formula & space group & case & theory & volume per atom [A^3/atom] & experiment \\
\hline
orthorhombic Mg$_2$PN$_3$ & Cmc2$_1$ & - & DFT-HSE06 & 10.7 & volume = 10.87 Å³/atom (diffraction) \\
hexagonal Li$_2$Pt & P6$_3$/mmc & - & DFT-r2SCAN & 13.4 & Li2Pt (P6/mmm): volume = 13.52 Å³/atom (diffraction) \\
cubic Cs$_2$MnVF$_6$ & Fm$\bar{3}$m & - & r²SCAN+U & 15.9 & - \\
hexagonal TiAl$_3$ (titanium trialuminide) & P6$_3$/mmc & - & DFT-PBE & 15.9 & - \\
orthorhombic SrCoIr & Imma & no spin & DFT-r2SCAN & 17.6 & - \\
cubic Rh$_2$TiGa & Fm$\bar{3}$m & - & DFT-r2SCAN & 14.1 & - \\
Ce3Co7P5 & I-4m2 & - & DFT-PBE & 14.4 & - \\
tetragonal Li$_2$Ni$_3$O$_3$F$_2$ & I4/mmm & - & r²SCAN+U & 8.8 & - \\
orthorhombic LiEu$_2$CuSb$_2$ & Pmma & - & DFT-r2SCAN & 25.4 & - \\
Ba3La2Al2O7(O2)2 & I4/mmm & - & DFT-r2SCAN & 13.9 & - \\
monoclinic La$_4$PI$_5$ & C2/m & - & r²SCAN+rVV10 & 37.0 & - \\
hexagonal KSiF$_5$ & P6$_3$/mmc & - & DFT-PBE & 29.5 & - \\